[PET-OMat-S (machine-learned potential)] AlB2-type ZrB2 (P6/mmm): mean atomic volume = 10.3 Å³ per atom; vs experiment: volume = 10.18 Å³/atom (diffraction)
[HSE12s] InS (Fm-3m): mean atomic volume = 22.2 Å³ per atom; vs experiment: InS (Pnnm): volume = 23.29 Å³/atom (diffraction)
[r2SCAN] Ir₂Ti₂SiGe (Pmn2₁): mean atomic volume = 14.9 Å³ per atom
[PBEsol+D3(BJ)] zinc-blende ZnS: mean atomic volume = 18.7 Å³ per atom; vs experiment: volume = 19.84 Å³/atom (diffraction)
[HSEsol] CaCoAuGe2 (I-4m2) (remark: doubtful): mean atomic volume = 18.4 Å³ per atom
[r2SCAN] ordered YSn₀.₅Ge₀.₅ (C2/m), superlattice period 2 + 2: mean atomic volume = 25.1 Å³ per atom
[PBEsol] PtNiPd₂Si₂ (P2₁/m), superlattice period 4 + 4: mean atomic volume = 13.6 Å³ per atom
[PET-OMat-S (machine-learned potential)] CdAuSc (P4/mmm): mean atomic volume = 20.1 Å³ per atom